DFT results

[MACE-MPA-0 (machine-learned potential)] B19 VPt in Pmma, -0.8% uniaxial strain along [010] (remark: without LO-TO splitting): top optical phonon = 219 cm⁻¹
[r²SCAN] lanthanum hafnium zirconium oxide (La2HfZrO7) in Cm, monoclinic, at a pressure of 10 GPa: density = 7.737 g/cm³, mean distance to the nearest neighbour = 2.166 Å, shortest distance from Hf to its first shell of neighbours = 2.136 Å, longest distance from Hf to its first shell of neighbours = 2.136 Å, change in volume = -29.08 %
[PBEsol] cadmium hafnium oxide (CdHfO3) in R-3, rhombohedral: static permittivity = 16.4
[PBEsol] delta-AuSn, +2.4% biaxial strain in (0001), no Poisson relaxation: theoretical band gap = 0.00 eV [lab value: unstrained AuSn (B8_1, P63/mmc): band gap 0 eV (a metal, no gap)]
[r²SCAN+rVV10+SOC] ordered TlI0.5Cl0.5 in Pm, monoclinic: volume = 34.1 Å³ per atom
[HSEsol] Bi3S3Te2 in I4/mmm: theoretical band gap = 0.00 eV
[r²SCAN] Ta3W5 intermetallic in P4/mmm, tetragonal: lattice constant a = 3.204 Å, lattice constant c = 12.91 Å, density = 18.33 g/cm³, mean distance to the nearest neighbour = 2.758 Å
[HSE06] Rb2KTeH in P4/mmm, tetragonal, +3% [100] uniaxial strain, lateral dimensions fixed: theoretical band gap = 3.18 eV
[PBEsol] Ta2CN in P3m1, trigonal: density of states within about 0.2 eV of the Fermi level = 0.587 states/eV per atom, mean Fermi velocity = 3.474 10⁵ m/s
[r²SCAN+rVV10] ordered Cd0.5Hg0.5S in Pmc21, orthorhombic: energy of formation = -0.54 eV per atom
[r²SCAN] BeTe in P42/mnm: energy of formation = -0.40 eV per atom
[r²SCAN+D3(BJ)] Sr4Ti3O10 in I4/mmm, +1% biaxial strain in the (001) plane: lowest optical phonon at the zone centre (negative if imaginary) = -82.64 cm⁻¹, mean electronic relative permittivity = 5.088, long-wavelength refractive index (mean over directions) = 2.256, birefringence (extraordinary less ordinary index) = -0.026 [lab value: unstrained Sr4Ti3O10 (I4/mmm): electronic permittivity 4.7 (powder, infrared reflectivity fit)]
[r²SCAN] MnCuGa in P63/mmc: energy of formation = -0.19 eV per atom
[HSE06+D3(BJ)] Sb2Se2S in C2/m, monoclinic: volume = 24.4 Å³ per atom
[r²SCAN] La2SSe2 in Immm, orthorhombic: density = 4.600 g/cm³, mean distance to the nearest neighbour = 2.968 Å, lattice constant a = 4.268 Å, lattice constant b = 5.894 Å, lattice constant c = 13.43 Å, mean distance from the La site to its 6 nearest neighbours = 2.979 Å
[PBEsol] RuIr3 intermetallic in I4/mmm, tetragonal: resistivity times mean free path, ρλ (in the basal plane) = 3.878 10⁻¹⁶ Ω m², resistivity times mean free path, ρλ (along c) = 4.037 10⁻¹⁶ Ω m²